DFT results

Bi₂In₂O₇Sr (R32)
functional: GGA-PBEsol
hole effective mass (harmonic mean over directions): 2.539 mₑ

CuAu-type copper indium sulfide, +0.5% biaxial strain parallel to (001)
functional: GGA-PBEsol
mean atomic volume: 21 Å³/atom
experiment: unstrained CuInS2 (I-42d): volume = 21.22 Å³/atom (diffraction)